First-principles data

HSE06 predicts that TlGa<sub>3</sub>Al<sub>2</sub>As<sub>6</sub> in P3m1 has an effective mass of electrons of 0.07 m0.
Experiment gives GaAl2N3 (alloy, P63mc) a band gap of 4.87 eV (film, optical transmittance and reflectance). HSE06 predicts that GaAl<sub>2</sub>N<sub>3</sub> in Imm2 has a computed band gap of 4.5 eV.
r²SCAN predicts that Hf<sub>4</sub>RhAu in P4/mmm has a cell length a of 3.239 Å, a cell length c of 11.15 Å, a mass density of 14.40 g/cm3, an average nearest-neighbour interatomic distance of 2.894 Å and an average distance between Au and its 12 nearest neighbours of 3.057 Å.
Experiment gives AgGaS2 (I-42d) a formation enthalpy of -302.8 kJ/mol (298 K, EMF). r²SCAN predicts that chalcopyrite AgGaS2 in I-42d has an E<sub>form</sub> of -0.7 eV atom⁻¹.
PBEsol predicts that Rb2VF4 in I4/mmm (+0.5% biaxial strain in the (001) plane) has a volume of 17 Å³ per atom.
r²SCAN+D3(BJ) predicts that BaThF<sub>6</sub> in Fm-3m has an E<sub>form</sub> of -4.2 eV atom⁻¹.
r²SCAN predicts that K2HgSiSe4 in I-42m has a lowest Γ-point phonon frequency excluding acoustic modes (imaginary reported as negative) of 33.96 cm^-1, a mean electronic dielectric constant ε<sub>∞</sub> of 5.195, a directionally averaged long-wavelength refractive index of 2.279 and a Δn (n<sub>e</sub> − n<sub>o</sub>) of 0.449.
LDA gives Ba<sub>3</sub>Rh<sub>6</sub>Zn<sub>2</sub>Cd in C2/m (remark: doubtful: it includes the strain energy of another functional's geometry) an E<sub>form</sub> of -0.2 eV atom⁻¹.